Calculated properties

Formula & Space group & System & Functional & Remark & Result & observed \\
\hline
B6P5N & Cm & +4.5% [100]/[010] shear strain & r2SCAN & - & average electron effective mass 0.36 m_e & - \\
magnesium zinc selenide (MgZnSe2) & R-3m & - & PBEsol & - & mean atomic volume 19.3 Å3/atom & - \\
wurtzite InSb & P63mc & - & r2SCAN+rVV10 & without LO-TO splitting & top zone-centre optical mode 179 cm⁻¹ & InSb (zincblende, F-43m): highest zone-centre phonon 179.6 cm⁻¹ (300 K, polarized micro-Raman) \\
AgCuAsS3 & Cc & - & PBE & - & formation enthalpy -0.10 eV per atom & - \\
D03 Mn3Ga & Fm-3m & on the lattice of Ru3Ga & vdW-DF-C09 & - & mean density of states in a window of roughly ±0.2 eV centred on E_F 1.195 states/eV per atom; average Fermi velocity 1.492 10⁵ m/s; spin polarization P close to the Fermi level 60.14 %; maximum local spin moment 2.665 μ_B & unstrained Mn3Ga (I4/mmm): ordered moment 3 μB (powder, for Mn, neutron diffraction) \\
lithium silver fluoride (LiAgF4) & P2_1/c & - & PBEsol & - & computed smallest direct gap 1.634 eV & - \\
copper selenide (CuSe3) & P4/mmm & - & PBE+D3(BJ) & - & formation enthalpy 0.13 eV per atom & - \\
Si2P2O & Cmc2_1 & +2% (001) biaxial strain, out-of-plane dimension fixed & HSE06 & - & computed band gap 2.41 eV & - \\
vanadium trifluoride oxide & P2_1/c & - & PBE+D3(BJ) & - & computed smallest direct gap 3.337 eV & - \\
silver vanadium niobium oxide (Ag2VNbO6) & Fm-3m & - & r2SCAN & - & m_h* (harmonic average over directions) 1.576 m_e & - \\
indium copper oxide (InCuO) & P2/c & uniaxial strain ∥ [100]: +4.5%, transverse dimensions constant & vdW-DF-cx & - & mean density of states in a window of roughly ±0.4 eV centred on E_F 0.248 states/eV per atom & - \\
Ni8Ge3Si & P-6m2 & - & LAK & - & mean density of states in a window of roughly ±0.4 eV centred on E_F 0.527 states/eV per atom & - \\